First-principles data

According to LAK, TaMo5N6 [P-6m2] has a density of states within about 0.4 eV of the Fermi level of 0.507 states/eV per atom.
At the GFN1-xTB (tight binding) level, gallium phosphide (GaP) (-1% (001) biaxial strain) shows an energy relative to the unstrained cell of 1.524 meV/atom and a mean in-plane stress, positive in tension of -1.104 GPa.
According to MACE-MPA-0 (machine-learned potential), InAlPAs [Pmm2] (same cell size and shape as InGaPAs) (remark: without LO-TO splitting) has a highest zone-center phonon frequency of 371 cm⁻¹.
At the rigid-ion Morse (force field) level, MgZnSn2O6 [R3] shows a shear modulus (Hill average) of 64.36 GPa, a Young's modulus (Hill average) of 168.8 GPa, an elastic constant C11 of 288.2 GPa, an elastic constant C12 of 115.1 GPa, an elastic constant C13 of 81.45 GPa and an elastic constant C33 of 228.0 GPa.
According to PBEsol, α-tantalum hemicarbide [P-3m1] (-1.2% (0001) biaxial strain) (remark: doubtful) has a mean Fermi velocity of 3.924 10⁵ m/s.
According to r2SCAN, CdHgS2 [P-6m2] (remark: doubtful: it includes the strain energy of another functional's geometry) has a formation energy of -0.28 eV per atom.
According to PBE, ScMg2Se3F [P-6m2] (-3% biaxial strain in the (0001) plane) has an energy relative to the unstrained cell of 19.65 meV/atom and a mean in-plane stress, positive in tension of -5.821 GPa.
At the rSCAN level, Al2CoNi [P4/mmm] shows a volume of 11.5 Å³ per atom.
According to PET-MAD-S 1.6 (machine-learned potential), B2 YZn (under biaxial strain of +2% in the (111) plane, other dimensions fixed) has an energy relative to the unstrained cell of 8.602 meV/atom and a mean in-plane stress, positive in tension of 2.903 GPa.
According to PBEsol, cesium hexafluoronickelate(IV) (Cs2NiF6) [Fm-3m] has a formation energy of -2.41 eV per atom.
At the LDA level, cubic perovskite yttrium orthoaluminate [Pm-3m] shows a theoretical smallest direct gap of 3.380 eV.
According to PBE0, InGaO3 [R-3] (shear strain of +3.38% between the [1-100] and [11-20] directions) has a theoretical smallest direct gap of 3.855 eV. Measurements on unstrained InGaO3 (β-Ga2O3 type, C2/m) find a band gap of 3.3 eV (approximate).
According to GFN1-xTB (tight binding), titanium nitride (TiN) (-3% (001) biaxial strain) has an energy relative to the unstrained cell of 20.54 meV/atom and a mean in-plane stress, positive in tension of -13.09 GPa.
At the HSE06 level, NbSTe [P-6m2] (same cell size and shape as TiSTe) shows a theoretical band gap of 0.00 eV.
According to PBE, a nanosheet of HfSnSe2Te2 (εyy = +4%, other strain components zero, y in-plane and ⊥ shortest lattice vector) (remark: doubtful) has a work function of 5.56 eV.
At the LDA level, a sheet of ZnO shows an ionization potential of 4.93 eV.
At the PET-MAD-S 1.6 (machine-learned potential) level, Cu2S [I41/amd] (+1.5% biaxial strain in the (001) plane) shows a volume of 15.3 Å³ per atom. Experiment gives unstrained Cu2S (P43212) a volume of 15.02 Å³/atom (diffraction).
According to LDA, Nb2S3Se [P3m1] (remark: doubtful: it includes the strain energy of another functional's geometry) has a formation energy of -1.14 eV per atom.
According to PBEsol+D3(BJ)-ATM, otavite (cadmium carbonate) [R-3c] (-3.6% (10-10) biaxial strain) has an energy relative to the unstrained cell of 12.34 meV/atom and a mean in-plane stress, positive in tension of -4.915 GPa.
According to PBE, Ga3AlPAs3 [Amm2] has a volume of 22.9 Å³ per atom.
At the MS2 level, BaSnHf2O6 [P4/mmm] shows a theoretical band gap of 3.23 eV.
According to PBE, H-lanthanum borate (+2% axial strain along [001] at fixed cross-section) has a hole mass (harmonic mean over directions) of 1.442 m_e, an energy relative to the unstrained cell of 1.599 meV/atom and a uniaxial stress, positive in tension of 2.292 GPa.
At the AM05 level, strontium aluminum tantalate (Sr2AlTaO6) [P4/mmm] shows a theoretical smallest direct gap of 1.685 eV.
At the r2SCAN level, NbTaS2Se2 [P3m1] (-1.5% biaxial strain in the (0001) plane) shows a density of states within about 0.2 eV of the Fermi level of 0.786 states/eV per atom.